Simulation summary

At the DFT-LDA level, GeC (#166) (under 4.5 GPa) shows a calculated band gap of 0.39 eV.

At the DFT-LDA level, Li2InCd (Fm-3m) (at 2 GPa) shows a Poisson's ratio (Hill average) of 0.248, a longitudinal speed of sound in a polycrystal of 4.062 km/s, a transverse speed of sound in a polycrystal of 2.350 km/s and an elastic Debye temperature of 306.8 K.

At the rigid-ion Morse (force field) level, Ba2ZrTiO6 (P4/mmm) (+3% biaxial strain in the (001) plane, other dimensions held) shows an energy relative to the unstrained cell of 28.08 meV/atom and a mean in-plane stress, positive in tension of 9.915 GPa.

At the GGA-PBE level, TaVC (#156) shows a density of states within about 0.2 eV of the Fermi level of 0.387 states/eV per atom and a mean Fermi velocity of 2.570 10⁵ m/s.

According to DFT-LDA, In2PAs (P-4m2) (+3% uniaxial strain along [001]) has a lowest optical phonon at the zone centre (negative if imaginary) of 57.36 cm⁻¹.

At the rVV10 level, WZr₃Te₈ (#187) (remark: doubtful: differences from other cells or methods may come from unequal k-meshes, smearings or other settings) shows a bulk modulus of 34 GPa.

At the GGA-PBE level, Ba₂Co₄P₃As (#38) shows a formation energy of -0.80 eV/atom.

According to PET-OMat-S (machine-learned potential), Ni₄GeSi₃ (#146) ((0001) biaxial strain, ε = -1.2%) has an energy relative to the unstrained cell of 1.951 meV/atom and a mean in-plane stress, positive in tension of -2.217 GPa.

According to r2SCAN meta-GGA, Y₄Sc₂InGaN₈ (#8) ((001) biaxial strain, ε = -2.4%) has a mean electron effective mass of 0.32 m_e.

At the HSE06@PBE level, a 2D slab of Mo₂S₃Se (strained +1.2% along both in-plane axes) shows a calculated smallest direct gap of 1.918 eV.

According to r2SCAN meta-GGA, TaC (P63mc) has a formation energy of -0.23 eV/atom. As measured, TaC (Fm-3m) has a formation enthalpy of -34 kcal/mol (298 K).

At the r2SCAN meta-GGA level, Sr₃Mn₂O₈ (#166) shows a largest spin moment on one atom of 1.681 μB.

According to MACE-MPA-0 (machine-learned potential), RuFeTe₄ (#10) (-1% uniaxial strain parallel to [010]) has an energy relative to the unstrained cell of 1.055 meV/atom and a uniaxial stress, positive in tension of -1.478 GPa.

According to GGA-PBE, cubic PbHfO₃ (#221) (under 2 GPa) has a lattice constant a of 4.136 Å, a density of 10.18 g/cm³, a mean distance to the nearest neighbour of 2.240 Å, a shortest distance from O to its first shell of neighbours of 2.068 Å, a longest distance from O to its first shell of neighbours of 2.068 Å and a change in volume of -1.165 %.

According to GGA-PBEsol, Au has an elastic constant C44 of 35.45 GPa, a melting point of 1086 K, a Poisson's ratio (Hill average) of 0.435, a longitudinal speed of sound in a polycrystal of 3.290 km/s, a transverse speed of sound in a polycrystal of 1.113 km/s and an elastic Debye temperature of 146.7 K. Measurements on it find a C44 of 42 GPa (fcc), a melting point of 1337 K (CRC Handbook value), a Poisson's ratio of 0.42 (hard drawn), a longitudinal speed of sound of 3.24 km/s (polycrystal, 295 K), a transverse speed of sound of 1.2 km/s (polycrystal, 295 K) and a Debye temperature of 165 K (fcc, 0 K, calorimetric).

At the PBE0 level, 3C-SiC (F-43m) shows a calculated smallest direct gap of 6.550 eV. Experimentally, it has a smallest direct gap of 6.0 eV (3C, 298 K).

At the GGA-PBE level, LaAuTi₂O₆ (#123) shows a volume of 12.0 Å³/atom.

According to rev-vdW-DF2, a 2D slab of BiSBr has an ionization energy of 7.01 eV.

At the DFT-LDA level, a 2D slab of BiSbSe₂Te (strained +2.25% along both in-plane axes) shows an electron affinity of 5.23 eV.

At the DFT-LDA level, SiC₃ (#115) shows a volume of 7.8 Å³/atom.

At the GGA-PBEsol level, cadmoselite (CdSe) shows a volume of 28.3 Å³/atom. Experimentally, it has a volume of 28.05 Å³/atom (diffraction).

According to r²SCAN+D3(BJ), W2MoS6 (P3m1) (+3% biaxial strain in the (0001) plane) has a lattice constant a of 3.265 Å, a lattice constant c of 18.26 Å, a density of 6.461 g/cm³, a mean distance to the nearest neighbour of 2.426 Å, a shortest distance from S to its first shell of neighbours of 2.424 Å and a longest distance from S to its first shell of neighbours of 2.427 Å.

At the r2SCAN meta-GGA level, NiCu₂ (#139) shows a volume of 11.0 Å³/atom.

At the MACE-MPA-0 (machine-learned potential) level, Ca₂ZrPbO₆ (#225) shows a formation energy of -2.43 eV/atom.